{"formula": "AsTaO4", "sg": "Cmmm, #65", "xc": "PBEsol", "m_e* [mₑ]": 0.32}
{"formula": "LaNiGa2", "sg": "Cmmm", "case": "+0.75% biaxial strain in the (001) plane", "xc": "LDA", "longest Ni–neighbour distance in the first coordination sphere [angstrom]": 2.493, "out-of-plane strain normal to (001) [%]": -0.650}
{"formula": "FePd3B2", "sg": "Fmm2, #42", "xc": "PBE", "remark": "not the ground state", "volume per atom [A^3/atom]": 11.4}
{"formula": "AlSc4InN6", "sg": "C2/m, #12", "xc": "PBEsol", "volume per atom [A^3/atom]": 11.0}
{"formula": "NiCu5", "sg": "C2/m, #12", "case": "+2% equibiaxial strain in (001), other strain components zero", "xc": "r2SCAN", "nearest-neighbor distance averaged over all atoms [angstrom]": 2.527, "shortest Ni nearest-neighbour distance [angstrom]": 2.523, "longest Ni–neighbour distance in the first coordination sphere [angstrom]": 2.567}
{"formula": "CoAg", "sg": "P3m1", "xc": "PBE", "theoretical VBM–CBM gap [eV]": 0.00}
{"formula": "BN", "sg": "Fmm2, #42", "case": "(010) biaxial strain, ε = -3.6%", "xc": "rev-vdW-DF2", "lattice constant a [angstrom]": 2.422, "unit-cell parameter b [angstrom]": 6.531, "c-axis length [angstrom]": 4.188, "ρ [g/cm³]": 2.488, "nearest-neighbor distance averaged over all atoms [angstrom]": 1.397, "shortest N nearest-neighbour distance [angstrom]": 1.397, "lab value": "unstrained BN (zincblende, F-43m): density 3.45 g/cm³ (experimental, not X-ray)"}
{"formula": "TiCrO2Br2", "sg": "Pmm2, #25", "case": "in the TiCrO2Cl2 lattice", "xc": "LDA", "net magnetization [μB per atom]": 0.66}
{"formula": "ordered Hf0.5Zr0.5O2", "sg": "Pc, #7", "case": "uniaxially strained by +1% along [010]", "xc": "PBE", "volume per atom [A^3/atom]": 11.5}
{"formula": "In3Al3AsSb5", "sg": "Pmm2", "case": "+2% biaxial strain in the (001) plane", "xc": "r2SCAN", "lattice constant a [angstrom]": 4.523, "unit-cell parameter b [angstrom]": 4.540, "c-axis length [angstrom]": 18.44, "ρ [g/cm³]": 4.863, "nearest-neighbor distance averaged over all atoms [angstrom]": 2.699, "shortest Sb nearest-neighbour distance [angstrom]": 2.691}
{"formula": "Au2Sb", "sg": "P4/nmm", "case": "on the lattice of Cu2Sb", "xc": "vdW-DF2", "average DOS within approximately ±0.2 eV of the Fermi level [states/eV per atom]": 0.348}
{"formula": "BiSb3Se4Te2", "case": "sheet, -1.6% biaxial strain in its plane", "xc": "r2SCAN+rVV10", "ionisation energy [eV]": 5.73}
{"formula": "YAlO3", "sg": "R32, #155", "xc": "AM05", "volume per atom [A^3/atom]": 11.4, "lab value": "YAlO3 (P63/mmc): volume 12.34 Å³/atom (diffraction)"}
{"formula": "Ca2ZrSnO6", "sg": "Amm2, #38", "xc": "PBE", "m_e* [mₑ]": 0.41}
{"formula": "PtNiS2", "sg": "Pmmm, #47", "case": "(001) biaxial strain, ε = -1.5%", "xc": "PBE", "average DOS within approximately ±0.2 eV of the Fermi level [states/eV per atom]": 0.236, "ΔE vs. the undeformed cell [meV/atom]": 3.820, "mean in-plane stress σ_∥ (positive = tensile) [GPa]": -2.270}
{"formula": "Cs3NbAl2B3", "sg": "P-62m, #189", "xc": "PBEsol", "average DOS within approximately ±0.2 eV of the Fermi level [states/eV per atom]": 0.981}